Simulation summary

We ran r2SCAN+SOC on Ca2RhPt3 (R-3m) and found that its DOS near EF (about ±0.2 eV) is 0.383 states/eV per atom. When HfIrSn (F-43m) is calculated with PET-OMat-S (machine-learned potential), the mean atomic volume is 21 Å³/atom. When trigonal Pd3MgCu2 (P-3m1) is calculated with HSE06, the calculated Eg is 0.0 eV. When tetragonal Lu2Ga (I4/mmm) is calculated with GGA-PBEsol, the direction-averaged resistivity scaling figure of merit (ρ0λ) is 18.05 10⁻¹⁶ Ω m², the resistivity–mean free path product in the basal plane is 14.27 10⁻¹⁶ Ω m², the c-axis resistivity scaling figure of merit (ρ0λ) is 38.43 10⁻¹⁶ Ω m², the ν (Hill average) is 0.219, the polycrystalline longitudinal elastic wave velocity vl is 3.527 km/s and the polycrystalline transverse sound velocity is 2.115 km/s. We ran r²SCAN on rhombohedral Ga5B3Sb8 (R3m) (remark: without LO-TO splitting) and found that its highest-frequency Γ mode without LO–TO splitting is 551 cm⁻¹. We ran HSE06 on LiYSe2 (I41/amd) (remark: without LO-TO splitting) and found that its highest-frequency Γ mode without LO–TO splitting is 194 cm⁻¹. We ran HSE06 on L12 Pt3Ag (Pm-3m) (+0.8% uniaxial strain along [001]) and found that its mean atomic volume is 16 Å³/atom. In experiments on unstrained Pt3Ag (Pm-3m), the volume is 14.83 Å³/atom (diffraction). We ran MS-PBEl on tetragonal Rh2ZnMg (P4/mmm) and found that its mean atomic volume is 14 Å³/atom. We ran HSE06+D3 on H (I4/mmm) (remark: doubtful: two programs disagree under rVV10) and found that its mean atomic volume is 11 Å³/atom. We ran HSE06 on Rh2CuGa (Fm-3m) and found that its DOS near EF (about ±0.2 eV) is 0.459 states/eV per atom and its ⟨vF⟩ is 7.394 10⁵ m/s. We ran PET-OMAD-S (machine-learned potential) on cubic PtAg3 (Pm-3m) (+2% biaxial strain in the (111) plane) (remark: without LO-TO splitting) and found that its highest-frequency Γ mode without LO–TO splitting is 181 cm⁻¹. We ran r²SCAN on monoclinic NiSiP2 (C2) and found that its calculated Eg is 0.0 eV.